DFT results

cubic ordered Ba₀.₅Sr₀.₅Hf₀.₅Ti₀.₅O₃ (space group F4̄3m) was studied in DFT-HSE06, where its theoretical E_gap equals 3.89 eV.

Within MACE-MPA-0+D3(BJ) (machine-learned potential), neutral Oᵢ in willemite-II Si₃N₄ (28-atom cell, N-rich) is found to have a defect formation enthalpy ΔH_f of 2.52 eV.

Within rVV10, a neutral Te-on-As antisite in Ge2As2Te5 (space group P-3m1) (36-atom cell, from the pure elements) is found to have a defect formation enthalpy ΔH_f of 0.65 eV.

The (0001) surface of hexagonal close-packed Lu (16.1 Å film) was studied in DFT-PBEsol, where its density of electronic states g(E) within roughly 0.2 eV on either side of the Fermi level equals 2.041 states/eV per atom.

Within r2SCAN+D3(BJ), the (001) surface of rock-salt RbCl (space group Fm-3m) (16.3 Å film) is found to have a CBM depth below vacuum of 0.79 eV. When RbCl (Fm-3m) is measured, the electron affinity is 0.5 eV (film, photoelectric yield with synchrotron radiation).

An atomically thin sheet of monoclinic Hf₂ZrS₆ (space group C2/m) (1 layer) was studied in HSE06@PBE, where its theoretical E_gap equals 2.10 eV.

Cu substituting for Pt in K2PtS2 (space group C2/m) (1 in 7) was studied in PET-OMat-S (machine-learned potential), where its substitutional energy equals 0.91 eV.

The (100) surface of orthorhombic GeSi₅ (space group Imm2) (3.9 Å film, hydrogen-capped) was studied in DFT-HSE06, where its theoretical E_g (direct) equals 2.919 eV.

Within optB88-vdW, Cl substituting for Se (site 3 of 3) in a sheet of Ta2PdSe6 (8.33% Cl) (remark: doubtful) is found to have a density of electronic states g(E) within roughly 0.4 eV on either side of the Fermi level of 0.211 states/eV per atom.

Within DFT-PBE, trigonal AgGaSeTe (space group P3m1) is found to have a density of electronic states g(E) within roughly 0.2 eV on either side of the Fermi level of 0.394 states/eV per atom and an average Fermi velocity of 5.760 10⁵ m/s.

Within DFT-PBE, the (110) surface of tetragonal ordered HfTa₀.₅Nb₀.₅C₂ (space group P4/mmm) (9.1 Å film) is found to have a mean NN distance of 2.203 Å, a film thickness t from the outermost nuclear positions of 6.898 Å and a shortest nearest-neighbor distance of 2.069 Å.

zinc-blende SiC was studied in optB88-vdW, where its heat of formation equals -0.28 eV per atom. In the lab, it shows a formation enthalpy of -65.3 kJ/mol (β, cubic, 298 K).